Q: What does r²SCAN give for HfZr2Ti2O10 (R3m) (at 15 GPa)?
A: The theoretical band gap is 2.32 eV.

Q: What does DFT-LDA give for CaAg₂Sn₂ (I4/mmm, tetragonal)?
A: The theoretical band gap is 0.00 eV.

Q: What does HSEsol give for MnCN₂ (P-6m2, hexagonal)?
A: The theoretical band gap is 2.51 eV.
In experiments on MnCN2 (R-3m), the band gap is 3.4 eV (powder, 295 K, N K-edge X-ray emission and absorption).

Q: What does optB86b-vdW give for Nb4B2PtSe (P-6m2)?
A: The theoretical band gap is 0.00 eV.

Q: What does GGA-PBEsol give for HgZnTe₂ (P3m1, trigonal)?
A: The theoretical band gap is 0.00 eV.

Task: estimate the HSEsol+SOC result for Nb₂TiGeC₄ (P3m1, trigonal).
Answer: theoretical band gap 0.00 eV

Task: estimate the PBEsol+D3(BJ) result for Al₄SbAs₃ (Amm2, orthorhombic).
Answer: theoretical band gap 0.73 eV

Task: estimate the GGA-PBEsol result for SrVF6 (R-3m) (spins ferromagnetic).
Answer: theoretical band gap 0.00 eV

Task: estimate the rVV10 result for Ge₂H₂Cl₄ (P2₁/c, monoclinic).
Answer: theoretical band gap 3.54 eV

Task: estimate the HSE result for HfMnTe₄ (P-3m1, trigonal).
Answer: theoretical band gap 0.00 eV

Task: estimate the HSE03 result for BaSiO₃ (R-3m, rhombohedral).
Answer: theoretical band gap 5.11 eV

Task: estimate the DFT-LDA result for TaVSi₂As₂ (P4mm, tetragonal) (+3.6% biaxial strain in the (110) plane, other dimensions held).
Answer: theoretical band gap 0.00 eV

Task: estimate the DFT-LDA result for Sn₂Te₅ (C2/m, monoclinic).
Answer: theoretical band gap 0.32 eV

Q: What does DFT-LDA give for SbGa₃Se₄Te₂ (Cm, monoclinic) (-0.8% uniaxial strain along [100])?
A: The theoretical band gap is 0.61 eV.

Task: estimate the HISS result for Ti₄CuNi (P4/mmm, tetragonal) (at 2 GPa).
Answer: theoretical band gap 0.00 eV

Task: estimate the GGA-PBEsol result for Zn₄O₃S (I-42m, tetragonal) (+0.8% uniaxial strain along [110]).
Answer: theoretical band gap 0.75 eV

Q: What does GGA-PBEsol give for MgY2Ni4Si3 (P-4m2) (+1.5% biaxial strain in the (110) plane, other dimensions held)?
A: The theoretical band gap is 0.00 eV.

Q: What does r²SCAN give for Pd₄Se (P-42₁c, tetragonal)?
A: The theoretical band gap is 0.00 eV.
Experiment gives it a band gap of 0 eV (a metal, no gap).

Q: What does DD-PBE0+SOC give for C₁₅Bi₂O₁₅W₃ (P-1, triclinic) (at 0.5 GPa)?
A: The theoretical band gap is 2.87 eV.

Task: estimate the DFT-LDA result for C18H14O2S2 (P-1).
Answer: theoretical band gap 0.97 eV

Q: What does GGA-PBEsol give for TaNb5W4Co2 (I4mm) (on the lattice of TaNb5W4Mo2)?
A: The theoretical band gap is 0.00 eV.

Task: estimate the r²SCAN result for Tl₂PdS₂ (Cmc2₁, orthorhombic).
Answer: theoretical band gap 0.18 eV

Task: estimate the M05 result for InAl₄PSb₄ (I-4, tetragonal).
Answer: theoretical band gap 2.53 eV

Q: What does GGA-PBEsol give for Cu2ZnSnS4 (Pmc21)?
A: The theoretical band gap is 0.00 eV.